Simulation summary

Mn3Fe (space group Immm); Meep, on r2SCAN; dense L/S contrast of the mask: 92.9 %; best focus (BF) difference between two pitches on the photomask: 13.1 nm
Mn5Ga (space group Cmmm), (041) surface; r²SCAN; WF: 3.82 eV
Li2Cu2MgSi4O12 (space group P-1); r2SCAN+U; K_0: 91 GPa
InAs (space group P4_2/mnm); r2SCAN+rVV10; mean atomic volume: 29.6 Å3/atom [experiment: InAs (F-43m): volume 27.79 Å³/atom (diffraction)]
As2SeS2 (space group R-3m), (01-15)-oriented surface; r2SCAN+rVV10 (remark: perhaps lowered by a distortion); surface energy per unit area: 0.23 J/m2
Tb4Zn3Al (space group Pmmm); r²SCAN; redness minus yellowness (a* − b*): 0.4
Zr6NiSb2 (space group P-62m); r²SCAN; total magnetic moment per atom: 0.00 Bohr magnetons per atom
MgZn4S5 (space group P3m1), temperature: 300; Boltzmann equation in PET-MAD, on a structure that the potential relaxed and DFT didn't; isotropic average of the lattice thermal conductivity κ_l at 300 K from MLP-based BTE calculations: 19.49 W/mK; κ_L,avg (300 K, isotopically pure, BTE, MLIP): 20.93 W/mK; phonon ⟨Γ/ω⟩ at 300 K (MLIP, BTE): 1.64 %; MLIP-BTE ratio of four-phonon to total scattering for heat-conducting modes at T = 300 K: 12.8 %; phonon MFP at 50% of cumulative κ_L at 300 K from the Boltzmann transport equation with an MLIP: 156.0 nm
Mn2CrSbO6 (space group P21/c), (011) surface; r²SCAN; ionisation energy: 4.73 eV
CaAg10Al2 (space group Immm), (110)-oriented surface; r²SCAN; WF: 4.13 eV
Li3Ir (space group Fm-3m); r²SCAN; E_f: 0.07 eV per atom
Cr3Si-type Mo3Pt; r²SCAN; K_0: 282 GPa
Fe6CoGe (space group P4/mmm), (112)-oriented surface; r²SCAN; surface energy per unit area: 2.16 J/m2
Nd2Ta3Si4 (space group P2_1/c); r²SCAN; E_f: -0.71 eV per atom
AsS2 (space group P2_1), (10-1)-oriented surface; r2SCAN+rVV10; ionisation energy: 5.71 eV
Si3As4 (space group P-43m); r²SCAN; mean atomic volume: 21.7 Å3/atom
MgSn(BO3)2 (space group R-3); Boltzmann equation in r2SCAN; relative coherence contribution to the lattice thermal conductivity at 300 K (BTE, r2SCAN): 2.00 %; κ_L anisotropy (max/min) at 300 K from the r²SCAN phonon BTE: 1.45; 300 K lattice thermal conductivity (LTC) in the lowest-κ direction from r2SCAN Boltzmann transport calculations: 12.18 W/mK; average frequency-normalised phonon linewidth at 300 K (Boltzmann transport, r2SCAN): 0.80 %; Tr(κ_L)/3 at 300 K from DFT (r2SCAN) and the Boltzmann transport equation: 15.85 W/mK; r²SCAN κ_l,avg at T = 300 K and grain size d = 20 nm: 5.29 W/mK
Pr3Ni4Ge4 (space group Immm); r²SCAN; K_0: 109 GPa
La4Bi3Te (space group I4/mmm); r²SCAN; crystallographic density D_x: 7.50 g cm⁻³; decomposition energy ΔE_d (compound minus competing phases): -1 meV per atom; cohesive energy: 4.57 eV per atom; DOS at E_F: 0.31 per eV per atom
Ho3ScO6 (space group R-3), (11-23)-oriented surface; r²SCAN; surface energy per unit area: 1.47 J/m2
MgCdZn2Se4 (space group I-42m); G0W0@r2SCAN (with r2SCAN's spin-orbit coupling added); calculated min. direct gap (G0W0, incl. SOC): 2.70 eV; calculated ΔE_g (direct minus fundamental, SOC-corrected G0W0): 0.00 eV
Bi2MgSnO6 (space group R3); r2SCANh; total (electronic + ionic) dielectric constant: 30.2
Nd2IrAg (space group P2_1/m), wavelength: 300, thickness: 10; r2SCAN, from the optical spectrum; plasma frequency ω_p of the free electrons: 3.68 eV
MgRu4Si3 (space group P4/mmm), (112)-oriented surface; r²SCAN; surface energy per unit area: 2.03 J/m2
MgZr8 (space group Cmcm); r²SCAN; E_f: 0.03 eV per atom
Ho4GaS3 (space group Pm-3m); r²SCAN; K_0: 91 GPa
HfTa3C2 (space group P-3m1); r2SCAN, from the Fermi surface; direction-averaged plasma frequency: 3.02 eV
Ba2Ge (space group Pnma); r²SCAN; E_f: -0.64 eV per atom
CuCd2GaTe4 (space group I-4), temperature: 300; Boltzmann equation in r2SCAN+rVV10; Tr(κ_L)/3 at 300 K from DFT (r2SCAN) and the Boltzmann transport equation: 4.64 W/mK; 300 K lattice thermal conductivity (LTC) in the lowest-κ direction from r2SCAN Boltzmann transport calculations: 4.34 W/mK; κ_L anisotropy (max/min) at 300 K from the r²SCAN phonon BTE: 1.11; mode-averaged phonon linewidth normalized by frequency at 300 K in r2SCAN with van der Waals corrections: 1.8 %
KNaLaTaO5 (space group P4/nmm); r2SCAN+rVV10; highest AO figure of merit for longitudinal acoustic waves: 1.62 10⁻¹⁵ s³/kg; max. Brillouin FOM (n⁷p²/ρv): 62.2 10⁻⁹ m² s/kg; pressure dependence of the mean index of refraction d⟨n⟩/dP: 4.02 10⁻³ per GPa; largest stress-optical coefficient: 3.76 per TPa
Hf3ZrBN3 (space group Pm-3m); r²SCAN; photon-energy span of the hyperbolic band: 0.00 eV; C* value in CIELAB colour space: 15; lightness in CIE L*a*b* colour space: 74; redness (a*): 4; colour coordinate b*: 14; minimum principal-axis plasma energy ħω_p,min: 5.67 eV
K2CaP2O6 (space group C2/m); a model fitted to full electron-phonon transport (PBEsol, on bands fitted to HSE06's); maximum n-type power factor (direction-averaged, from a model fitted to full matrix elements): 1.5 μW/(cm K²)